DFT results

Calculations on aluminum-site zinc in AlIn2BP4 [Amm2] (1 out of 4) with HSE yield a theoretical widest gap in the density of states around E_F of 0.884 eV and a theoretical HOMO-LUMO gap of 0.000 eV.
Calculations on ordered AlSb0.75P0.25 [P-43m] with HSE yield a theoretical widest gap in the density of states around E_F of 1.462 eV and a theoretical HOMO-LUMO gap of 1.462 eV.
As measured, undoped Cd0.5Zn0.5Se (alloy, F-43m) has a band gap of 2.1 eV (experimental value quoted from Adachi's 2009 compilation). Calculations on neutral interstitial selenium in ordered Cd0.5Zn0.5Se [I-42d] (periodic cell with 32 atoms) with r2SCAN+D4 yield a theoretical widest gap in the density of states around E_F of 1.054 eV and a theoretical HOMO-LUMO gap of 1.054 eV.
With SCAN, we obtain for a neutral germanium-on-silicon antisite (3-fold site) in HfGeSiN4 [Cm] (periodic cell with 28 atoms) a theoretical widest gap in the density of states around E_F of 1.594 eV and a theoretical HOMO-LUMO gap of 1.594 eV.
With r²SCAN, we obtain for oxygen-site nitrogen (2-fold site) in V2NiO6 [Amm2] (doped with 16.7% nitrogen) a theoretical widest gap in the density of states around E_F of 0.287 eV and a theoretical HOMO-LUMO gap of 0.000 eV.
Calculations on Cd substituting for Zn in ZnC2O4 [P21/c] (1 in 4) with DD-r2SCANH yield a theoretical widest gap in the density of states around E_F of 6.970 eV and a theoretical HOMO-LUMO gap of 6.970 eV.
Calculations on CdPbNa2Cl6 [R3] with r2SCANh yield a theoretical widest gap in the density of states around E_F of 4.622 eV and a theoretical HOMO-LUMO gap of 4.622 eV.
Calculations on selenium-site bromine in SnCd2Se4 [I-42m] (1 out of 20) with HSE yield a theoretical widest gap in the density of states around E_F of 0.976 eV, a theoretical HOMO-LUMO gap of 0.646 eV, a total spin moment per cell of 1 μ_B and a largest atomic spin magnetic moment of 0.207 μ_B.